DFT results

| Compound | Symmetry | Case | Method | Remark | Result | measured |
|---|---|---|---|---|---|---|
| C7H7NO3S | P-1 | - | evGW0@r2SCAN | - | theoretical Eg 4.9 eV | - |
| Ag3Ni2F7 | I4/mmm | at 16 GPa | DFT (PBEsol) | doubtful: two programs disagree under PBEsol | DOS within ~0.4 eV of EF 0.127 states/eV per atom; spin polarisation near the Fermi level -2.14 % | - |
| Li2HPSe4 | P1 | - | PBEsol+D3(BJ) | - | hole effective mass (harmonic mean over directions) 1.218 mₑ | - |
| Ba2Au4Zn3Ga | P-4m2 | - | MACE-MPA-0 (machine-learned potential) | - | volume per atom 24 Å³/atom | - |
| Cr3Pd | Pm-3n | using the V3Pd cell parameters | r2SCAN+rVV10 | doubtful | DOS within ~0.2 eV of EF 0.723 states/eV per atom | - |
| YS | P6_3/mmc | initial structure: wurtzite | r2SCAN meta-GGA | - | volume per atom 26 Å³/atom | YS (Fm-3m): volume 20.65 Å³/atom (diffraction) |
| CsTl2TaSe4 | I-42m | - | DFT (PBEsol) | - | electron effective mass m* 1.10 mₑ | - |
| YTlSe2 | R-3m | - | PET-OMat-S (machine-learned potential) | - | elastic constant C44 24.23 GPa; Poisson's ratio (Voigt–Reuss–Hill average) 0.256; longitudinal wave speed cL in a polycrystal 3.329 km s⁻¹; speed of sound (shear waves, polycrystal) 1.906 km s⁻¹; Debye temperature from elastic wave velocities 204.0 K | - |